First-principles data

| Formula | Symmetry | System | Theory | Remark | Result | experiment |
|---|---|---|---|---|---|---|
| MgCu8 | I4/mmm, No. 139 | (301) surface plane | r²SCAN | - | work function φ 4.6 eV | - |
| Ba8V7O22 | R-3m, No. 166 | - | r²SCAN | - | magnetic moment per atom 0.0 μB/atom | - |
| Au3Sb | Pmmn, No. 59 | (011) surface plane | r²SCAN | - | work function φ 4.8 eV | - |
| denningite-type CuMnTe4O10 | - | (101) surface plane | r2SCAN+U | - | surface formation energy 0.7 J/m^2 | - |
| Rb2CdSnTe4 | I-42m, No. 121 | - | HSE06+D3 | - | calculated direct band gap 1.85 eV; calculated fundamental gap including spin–orbit effects 1.23 eV; ρ 5.62 g cm⁻³; energy above the lowest-energy combination of other phases -40 meV/atom | - |
| Pd4Se | P-421c, No. 114 | - | r2SCAN+rVV10 | - | bulk modulus K 160 GPa | - |
| Ba2NCl | R-3m | - | an optimally tuned hybrid with spin-orbit coupling | - | calculated VBM–CBM gap 2.1 eV | - |
| InGaSnO5 | Pnma, No. 62 | - | HSE | - | mean atomic volume 13 A^3/atom | - |
| Hf3Pd4P3 | Pnma, No. 62 | (001) surface plane | r²SCAN | on (001), next to Pd | kinetic barrier to dissociation of surface-bound H2S with the r2SCAN meta-GGA 0.11 eV; DFT-r2SCAN transition-state energy for bond cleavage in H2S -0.95 eV | - |
| La2Zr2O7 | Fd-3m | - | G0W0 from r2SCAN (with r2SCAN's spin-orbit coupling added) | - | calculated direct bandgap E_g,dir (G0W0 with SOC) 6.03 eV; calculated difference between the direct and fundamental band gaps (G0W0+SOC) 0.00 eV | - |
| ScMg15Cu16As16H | Pm, No. 6 | nonmagnetic calculation | r²SCAN | - | mean atomic volume 16 A^3/atom | - |
| NbNiOs | P63/mmc, No. 194 | - | r²SCAN | - | magnetic moment per atom 0.0 μB/atom | - |
| PtBiSb | P213 | (201) surface | RPBE | - | surface formation energy 0.5 J/m^2 | - |
| K2TiS3 | C2/c | - | r²SCAN | - | magnetic moment per atom 0.0 μB/atom | - |
| InTe | P63/mmc, No. 194 | - | r2SCAN+rVV10 | - | bulk modulus K 23 GPa | InTe (I4/mcm): bulk modulus = 28.7 GPa (high-pressure diffraction) |
| Cu2SiTe3 | Cc | - | HSEsol | - | magnetic moment per atom 0.0 μB/atom | - |